Calculated properties

Within r2SCAN+rVV10, K₂ZnTe₂ (Ibam) is found to have a mean atomic volume of 34.9 Å^3/atom.

Within r²SCAN, Li₂Pd (P6/mmm) is found to have a mean atomic volume of 13.8 Å^3/atom. In the lab, it shows a volume of 14.02 Å³/atom (diffraction).

CeFe2Si2 (I4/mmm) (no spin) was studied in r²SCAN, where its mean atomic volume equals 15.1 Å^3/atom.

Within r²SCAN, KZr₂S₂ (P3̄m1) is found to have a mean atomic volume of 22.9 Å^3/atom.

InAlS2 (C2/c) was studied in r2SCAN+rVV10, where its mean atomic volume equals 23.8 Å^3/atom.

Within r²SCAN, Tl₃AsSe₃ (R3m) is found to have a mean atomic volume of 30.1 Å^3/atom. Experiment gives it a volume of 28.50 Å³/atom (diffraction).

Rb2PtI4 (P4/mmm) was studied in r2SCAN+rVV10, where its mean atomic volume equals 43.9 Å^3/atom.

Y3PdAg2In3 (P-6m2) was studied in r²SCAN, where its mean atomic volume equals 23.1 Å^3/atom.

Within r²SCAN, SrBe₂N₂ (P3̄m1) is found to have a mean atomic volume of 10.2 Å^3/atom. Experiment gives SrBe2N2 (I4/mcm) a volume of 11.93 Å³/atom (diffraction).

ScIrSb (F4̄3m) was studied in r²SCAN, where its mean atomic volume equals 20.9 Å^3/atom.

KSrBi2O6 (R3) was studied in r²SCAN, where its mean atomic volume equals 16.8 Å^3/atom.

Ag₃VS₄ (I4̄2m) was studied in r²SCAN, where its mean atomic volume equals 22.2 Å^3/atom.

Within r2SCAN+rVV10, MgICl (P3̄m1) is found to have a mean atomic volume of 28.0 Å^3/atom.

Within r2SCAN+rVV10, ZnPdSb₂F₁₆ (P1̄) is found to have a mean atomic volume of 14.0 Å^3/atom.

Sr2TiGeO6 (Fm-3m) was studied in r2SCAN+rVV10, where its mean atomic volume equals 11.3 Å^3/atom.

MgCdP₂O₇ (P2₁/c) was studied in HSE, where its mean atomic volume equals 12.2 Å^3/atom.

NiSi₃As (P3m1) was studied in r²SCAN, where its mean atomic volume equals 17.6 Å^3/atom.

Within HSE06+D3, TlAlSe₂ (C2/m) is found to have a mean atomic volume of 27.8 Å^3/atom.

Within r²SCAN, BaSi2P2ON6 (Pmn21) is found to have a mean atomic volume of 12.2 Å^3/atom.

Within HSE06+D3, CaPb(BO3)2 (R-3) is found to have a mean atomic volume of 11.4 Å^3/atom.

Rb₂Sn₂O₃ (Cmcm) was studied in r²SCAN, where its mean atomic volume equals 23.3 Å^3/atom. As measured, Rb2Sn2O3 (R-3m) has a volume of 23.07 Å³/atom (diffraction).

Ni₁₂Sn₃Te₂ (I4̄m2) was studied in r²SCAN, where its mean atomic volume equals 14.3 Å^3/atom.

Sn₂SiO₄ (C2/c) was studied in r2SCAN+rVV10, where its mean atomic volume equals 18.4 Å^3/atom.

Within r²SCAN, Sm₂Mo₂C₃ (C2/m) is found to have a mean atomic volume of 15.5 Å^3/atom.

Within r²SCAN, Li2TeO4 (P2) is found to have a mean atomic volume of 10.8 Å^3/atom. Experiment gives Li2TeO4 (P4122) a volume of 10.82 Å³/atom (diffraction).

Within r²SCAN, CsPb2F5 (I4/mmm) is found to have a mean atomic volume of 19.4 Å^3/atom.

PbFCl-type NdSeF was studied in r²SCAN, where its mean atomic volume equals 19.5 Å^3/atom.

Within r²SCAN, GdMo₂SbO₉ (C2/c) is found to have a mean atomic volume of 15.9 Å^3/atom.

Within r²SCAN, Ta₄WC₅ (I4/m) is found to have a mean atomic volume of 11.0 Å^3/atom.

Within r²SCAN, Ra₃ZrO₅ (P4/mmm) is found to have a mean atomic volume of 19.3 Å^3/atom.

Within r²SCAN, brannerite-type MgV2O6 (C2/m) is found to have a mean atomic volume of 11.2 Å^3/atom. In experiments on it, the volume is 11.28 Å³/atom (diffraction).

ZrPSe (I4/mmm) was studied in r2SCAN+rVV10, where its mean atomic volume equals 18.3 Å^3/atom.